First-principles data

When tetragonal Mg3Cu4Al (P4/mmm, No. 123) (in the unit cell of Mg3Rh4Al) is calculated with PBEsol, the density of states within about 0.2 eV of the Fermi level is 0.266 states/eV per atom. When orthorhombic SrCaPt2Zn (Imm2, No. 44) is calculated with LDA, the density of states within about 0.2 eV of the Fermi level is 0.419 states/eV per atom. Measurements on unstrained LiNi2P2 (I4/mmm) find a = 3.764, c = 9.202 Å (diffraction). We ran r2SCAN on LiNi2P2 (I4/mmm) (+1.5% biaxial strain in the (001) plane) and found that its lattice constant a is 3.795 Å, its lattice constant c is 9.025 Å, its density is 4.758 g/cm³, its mean distance to the nearest neighbour is 2.339 Å, its shortest distance from P to its first shell of neighbours is 2.169 Å and its longest distance from P to its first shell of neighbours is 2.230 Å. When monoclinic BaSnS2 (Pm, No. 6) is calculated with r2SCAN, the hole mass (harmonic mean over directions) is 0.376 m_e. We ran WC on orthorhombic ordered Mg0.25Hg0.75Se0.25Te0.75 (Amm2, No. 38) and found that its computed band gap is 0.00 eV. When MgNiO2 (Pmmm) (-3% uniaxial strain along [001]) is calculated with HSE06, the lattice constant a is 2.980 Å, the lattice constant b is 2.982 Å, the lattice constant c is 4.051 Å, the density is 5.304 g/cm³, the mean distance to the nearest neighbour is 2.025 Å and the shortest distance from Mg to its first shell of neighbours is 2.025 Å. When rhombohedral La2CoSn (R3m, No. 160) is calculated with LDA, the volume is 23.1 Å³/atom. Measurements on MgTe (F-43m) find a band gap of 3.5 eV (quoted in the Experimental column of Table 1). We ran r2SCAN+D4 on MgTe (R-3m) and found that its computed smallest direct gap is 2.843 eV. When rhombohedral VTaC2 (R-3m, No. 166) is calculated with r2SCAN, the volume is 10.1 Å³/atom. We ran AM05+U on HfPd2O6 (P-31m) and found that its mean electron mass is 0.56 m_e. We ran LDA on monoclinic YRhC2 (C2, No. 5) and found that its computed band gap is 0.00 eV. When orthorhombic TiRu2AgAl2 (Cmmm, No. 65) is calculated with HSE06, the energy of formation is -0.60 eV/atom. When cubic RuCu3 (Pm-3m, No. 221) is calculated with PBEsol, the resistivity times mean free path, ρλ (mean over directions) is 8.867 10⁻¹⁶ Ω m² and the Poisson's ratio (Hill average) is 0.378. We ran sX-LDA on BaSrTe2 (P4/mmm) and found that its computed smallest direct gap is 2.017 eV. When orthorhombic SrYPt2 (Amm2, No. 38) is calculated with PET-MAD-S 1.6 (machine-learned potential), the bulk modulus is 67 GPa. We ran SevenNet-l3i5 (machine-learned potential) on trigonal Rb6OTe2 (P-3m1, No. 164) and found that its lowest optical phonon at the zone centre (negative if imaginary) is 10.36 cm⁻¹.